Computed values

Task: estimate the DFT-r2SCAN result for In4Ga3P6As in Cm.
Answer: lattice constant a 17.72 Å, lattice constant b 4.054 Å and lattice constant c 9.944 Å

Q: What does DFT (LDA) give for Y substituting for Hf in rock-salt HfC in Fm-3m (1 in 16)?
A: The lattice constant a is 4.600 Å, the mean distance from the doped site to its 6 nearest neighbours is 2.366 Å and the change in volume per atom is 1.416 %.

Task: estimate the rev-vdW-DF2 result for Sn₂SSe in Pmc2₁, no. 26.
Answer: lattice constant a 4.110 Å, lattice constant b 4.416 Å, lattice constant c 11.52 Å, density 5.537 g/cm³, mean distance to the nearest neighbour 2.694 Å and mean spacing of the layers 5.758 Å

Task: estimate the DFT-PBEsol result for K₂TaNbO₆ in Pm, no. 6.
Answer: lattice constant a 3.982 Å, lattice constant b 7.964 Å and lattice constant c 4.016 Å

Task: estimate the PBE+D3(BJ) result for tin replacing bismuth (Sn_Bi) (5-fold site) in β-BiI in C2/m, no. 12 (1/12 substitution).
Answer: lattice constant a 14.52 Å, lattice constant b 4.361 Å, lattice constant c 10.54 Å, mean distance from the doped site to its 5 nearest neighbours 3.131 Å and change in volume per atom -1.078 %

Q: What does DFT (LDA) give for TiNiGe in Pnma, no. 62?
A: The lattice constant a is 6.118 Å, the lattice constant b is 3.670 Å, the lattice constant c is 7.004 Å, the density is 7.569 g/cm³, the mean distance to the nearest neighbour is 2.400 Å and the shortest distance between two atoms is 2.319 Å.
In the lab, it shows a = 6.244, b = 3.747, c = 7.147 Å (powder, experimental cell quoted from ICSD 53862, on the paper's own axes) and a density of 7.11 g/cm³ (NiTiSi type, 293 K, X-ray density, X-ray diffraction).

Task: estimate the DFT-PBEsol result for Bi₄PO₄Cl in C2/m, no. 12.
Answer: lattice constant a 12.37 Å, lattice constant b 3.824 Å, lattice constant c 7.924 Å, density 8.813 g/cm³, mean distance to the nearest neighbour 2.389 Å and β of the conventional cell 103.8 °

Q: What does DFT-PBEsol give for Ti₃Co₂NiSi₃ in Amm2, no. 38?
A: The lattice constant a is 3.667 Å, the lattice constant b is 10.32 Å, the lattice constant c is 6.004 Å, the density is 5.911 g/cm³, the mean distance to the nearest neighbour is 2.389 Å and the shortest distance between two atoms is 2.302 Å.